Simulation summary

laitakarite (Bi4Se3) (R-3m), +1.2% uniaxial strain along [11-20]
functional: GFN1-xTB (tight binding)
volume: 27.5 Å³/atom
experimental value: unstrained Bi4Se3 (R-3m): volume = 30.08 Å³/atom (diffraction)

Nb13CuO33 (No. 12), ε_biax = +3% in the (100) plane
functional: AM05
computed E_g (direct): 1.281 eV

hafnium monoxide (HfO) (No. 189), -1% uniaxial deformation along [11-20]
functional: PBEsol
volume: 12.2 Å³/atom

KGdSe2 (No. 166), in the GdTlSe2 lattice
functional: HSE06
computed E_gap: 2.50 eV

Pt2MnSc (No. 123), ε_biax = -3.6% in the (001) plane
functional: PBEsol
a-axis length: 3.915 angstrom
unit-cell edge length c: 3.863 angstrom
density ρ: 13.74 g/cm³
average nearest-neighbor distance: 2.750 angstrom
shortest Mn nearest-neighbour distance: 2.750 angstrom
longest Mn–X distance (X = first-shell neighbor): 2.768 angstrom

Sc3GeN (Pm-3m), at 12 GPa
functional: WC
DOS within ~0.2 eV of E_F: 0.528 states/eV per atom

oxygen (O) (No. 136), at p = 4 GPa
functional: sX-LDA
remark: doubtful: the result may have an error that comes from the set-up or the analysis
median optical transition energy E_med: 19.56 eV

PtSn2Se6 (No. 12), (001)-plane biaxial strain: +2%, cell clamped out of plane
functional: r2SCAN+rVV10
average nearest-neighbor distance: 2.610 angstrom
shortest Sn nearest-neighbour distance: 2.710 angstrom
longest Sn–X distance (X = first-shell neighbor): 2.748 angstrom

Rh6NbTa (No. 123), ε_biax = -4.5% in the (001) plane
functional: MS1
DOS within ~0.2 eV of E_F: 0.445 states/eV per atom
elastic strain energy: 108.3 meV/atom
average in-plane stress (σ_xx + σ_yy)/2 (tensile > 0): -28.53 GPa

antiperovskite tetramanganese nitride
functional: r2SCAN
magnetization M: 2.81 μB per atom
experimental value: saturation moment per atom = 0.22 μB

CuAlTe2 (I-42d)
functional: PBEsol
volume: 26.9 Å³/atom

PtFe4Mn4 (No. 139)
functional: r2SCAN
remark: doubtful: it includes the strain energy of another functional's geometry
ΔE_f: 0.20 eV per atom

CuSrH4 (No. 140)
functional: LDA
remark: doubtful: it includes the strain energy of another functional's geometry
ΔE_f: -0.23 eV per atom

SnSb4Te7 (No. 164)
functional: r2SCAN+rVV10
ΔE_f: -0.16 eV per atom
experimental value: formation enthalpy = -202.4 kJ/mol (powder, 298 K, EMF of concentration cells)

B7N4P3 (I-4m2), +3% uniaxial strain along [100], other dimensions held
functional: PET-MAD-S 1.6 (machine-learned potential)
elastic strain energy: 10.93 meV/atom
σ (uniaxial, tension positive): 13.97 GPa

TiAg3F7 (No. 8)
functional: LDA
effective mass of electrons: 0.72 m0